* Sr3Al2As3P in C2, -1.2% uniaxial strain along [100]: DFT (PBEsol) strain-induced change in total energy 0.931 meV atom⁻¹, σ (uniaxial, tension positive) -0.962 GPa
* triclinic BaAlGaSiSe<sub>6</sub> in P1, No. 1: PET-OMat-S (machine-learned potential) atomic volume 28 Å³/atom
* orthorhombic ordered KVBr<sub>2.5</sub>Cl<sub>0.5</sub> in Amm2, No. 38, on the lattice of Rb2V2Br5Cl: DFT (r2SCAN) (remark: without LO-TO splitting) highest-frequency Γ mode without LO–TO splitting 293 cm⁻¹
* monoclinic PbGeSi<sub>4</sub> in Cm, No. 8: DFT (PBEsol) electronic DOS in a window of about ±0.2 eV centered on the Fermi energy 0.055 states/eV per atom, G<sub>VRH</sub> 44.53 GPa, E<sub>Hill</sub> 110.8 GPa, VRH Poisson's ratio 0.244, polycrystalline longitudinal elastic wave velocity v<sub>l</sub> 5.285 km s⁻¹, polycrystalline transverse sound velocity 3.076 km s⁻¹
* monoclinic InSnIBr<sub>2</sub> in C2/m, No. 12: DFT (PBEsol) atomic volume 36 Å³/atom
* tetragonal ordered Zn<sub>2</sub>Sn<sub>0.5</sub>Si<sub>0.5</sub>O<sub>4</sub> in I-4, No. 82: DFT (PBEsol) static dielectric constant κ 13
* Ge2C in I-4m2: GFN1-xTB (tight binding) electronic DOS in a window of about ±0.2 eV centered on the Fermi energy 0.041 states/eV per atom
* trigonal Al<sub>2</sub>BP<sub>3</sub> in P3m1, No. 156, at 1.5 GPa: DFT (r2SCAN) (remark: without LO-TO splitting) highest-frequency Γ mode without LO–TO splitting 719 cm⁻¹
* tetragonal Ba<sub>2</sub>SeH<sub>2</sub> in I4/mmm, No. 139, -0.5% biaxial strain in the (100) plane: PET-OMat-S+D3(BJ) (machine-learned potential) atomic volume 24 Å³/atom
* monoclinic ordered FeTaTe<sub>2.5</sub>Se<sub>0.5</sub> in Pm, No. 6: rVV10 ΔE<sub>mix</sub> vs. P21/m FeTaTe<sub>3</sub> and P21/m FeTaSe<sub>3</sub> 9.876 meV atom⁻¹, VRH Poisson's ratio 0.251
* BaAl2Te4 in P4/nbm: DFT (PBEsol) atomic volume 34 Å³/atom [measured: volume 34.77 Å³/atom (diffraction)]
* tetragonal ordered In<sub>0.2</sub>Al<sub>0.8</sub>P in I-4, No. 82: HISS+SOC lowest optical-branch frequency at the BZ center (negative for an imaginary mode) 122.3 cm⁻¹
* triclinic potassium tribromide (KBr<sub>3</sub>) in P-1, No. 2: DFT (PBEsol) (remark: without LO-TO splitting) highest-frequency Γ mode without LO–TO splitting 166 cm⁻¹
* orthorhombic Hf<sub>3</sub>V<sub>2</sub>In in Cmmm, No. 65: DFT (PBEsol) atomic volume 19 Å³/atom
* tetragonal Ba<sub>2</sub>ZrGeO<sub>6</sub> in P4/mmm, No. 123: hybrid DFT (HSE06) calculated minimum direct band gap 3.757 eV
* tetragonal ZrCuGa<sub>5</sub> in P4/mmm, No. 123: PET-OMat-S (machine-learned potential) K<sub>0</sub> 86 GPa
* Cd3ZnTe3S in Pmm2: DFT (PBEsol) polycrystalline longitudinal elastic wave velocity v<sub>l</sub> 3.465 km s⁻¹, polycrystalline transverse sound velocity 1.713 km s⁻¹, elastic Debye temperature θ<sub>D</sub> 184.6 K
* orthorhombic Ti<sub>2</sub>IrGe<sub>5</sub> in C222, No. 21: WC electronic DOS in a window of about ±0.2 eV centered on the Fermi energy 0.511 states/eV per atom
* AgSiAs in R3m, on the lattice of AgSiP: DFT (PBEsol) electronic DOS in a window of about ±0.2 eV centered on the Fermi energy 0.058 states/eV per atom
* HfPtNiAl in F-43m: TPSS enthalpy of formation -0.8 eV/atom
* hexagonal ordered WSe<sub>1.5</sub>Te<sub>0.5</sub> in P-6m2, No. 187: r²SCAN+D3(BJ) K<sub>0</sub> 51 GPa
* orthorhombic ordered Ta<sub>0.5</sub>Nb<sub>0.5</sub>Pd<sub>2</sub> in Pmmm, No. 47: DFT (r2SCAN) electronic DOS in a window of about ±0.2 eV centered on the Fermi energy 0.598 states/eV per atom, ħω_p (directional average) 5.564 eV, direction-averaged ρλ 9.377 10⁻¹⁶ Ω m²
* orthorhombic LaZnInGa<sub>2</sub> in Imm2, No. 44, on the lattice of LaAuInGa2: r²SCAN+SOC electronic DOS in a window of about ±0.2 eV centered on the Fermi energy 0.269 states/eV per atom
* tetragonal zinc tantalate (ZnTa<sub>2</sub>O<sub>6</sub>) in P4<sub>2</sub>/mnm, No. 136, +3% uniaxial strain along [001]: DFT (r2SCAN) mean transverse strain ε<sub>trans</sub> -1.044 %